DFT results

[HSE06] 2H-gallium monoarsenide: theoretical maximum gap around the Fermi energy = 1.377 eV, theoretical energy separation between the highest filled and lowest empty states = 1.377 eV; vs experiment: GaAs (zincblende, F-43m): band gap 1.42 eV (300 K, spectroscopic ellipsometry)
[HSEsol] PdNiCu2 intermetallic (space group R-3m, rhombohedral), (11-20) surface plane, 7.8 Å film (remark: doubtful): workfunction = 4.47 eV
[r2SCAN] (11-20)-oriented Sn2Ge3SeTe4 surface (space group R3m, rhombohedral), 8.7 Å film: CBM depth below vacuum = 3.98 eV
[WC] La4Zn4AlIn3 intermetallic (space group Pm, monoclinic) (remark: doubtful: it includes the strain energy of another functional's geometry): formation energy per atom = -0.42 eV per atom
[r2SCAN] Si5C (space group P2/m), As substituting for C, 1 in 4: DOS near EF (about ±0.4 eV) = 0.088 states/eV per atom
[r2SCAN+rVV10] (110)-oriented red copper oxide surface (space group Cmcm, orthorhombic), 13.1 Å film: CBM depth below vacuum = 4.97 eV; vs experiment: Cu2O (cuprite, Pn-3m): electron affinity 3.1 eV (300 K, approximate)
[SCAN+rVV10] B1 indium(II) selenide, Gd_In defect, 1 in 16: DOS near EF (about ±0.4 eV) = 0.400 states/eV per atom, near-EF spin polarization = 0.92 %, total magnetization of the cell = 7.256 μ_B, largest single-site spin moment (m_max) = 6.877 μ_B
[PET-OMAD-S+D3(BJ) (machine-learned potential)] In4Ga2Se5S (space group P3m1, trigonal), neutral S_Se defect (site 2 of 5), 36-atom cell, from the pure elements: energy of formation = -0.36 eV
[PET-OMat-S (machine-learned potential)] BaMg5Ga2 intermetallic (space group Immm, orthorhombic), neutral V_Mg defect (9-fold site), 32-atom cell, from the pure elements: energy of formation = 1.09 eV
[LDA] PdPtAg7 (space group P-6) (remark: doubtful: it includes the strain energy of another functional's geometry): energy relative to the composition-weighted average of Pd2Ag7 and Pt2Ag7 in their P-62m forms = -0.640 meV per atom
[r2SCAN] HfRuFeGa intermetallic (space group F-43m, cubic), neutral Fe_Ru defect, 32-atom cell (remark: doubtful): mean outward displacement of first-shell atoms from the defect site = -0.009 Å, largest displacement of a host atom = 0.024 Å
[r2SCAN] Ti4MnIr intermetallic (space group P4/mmm, tetragonal), (110) surface plane, 8.5 Å film (remark: doubtful): DOS near EF (about ±0.2 eV) = 0.935 states/eV per atom, near-EF spin polarization = -22.18 %, largest single-site spin moment (m_max) = 3.501 μ_B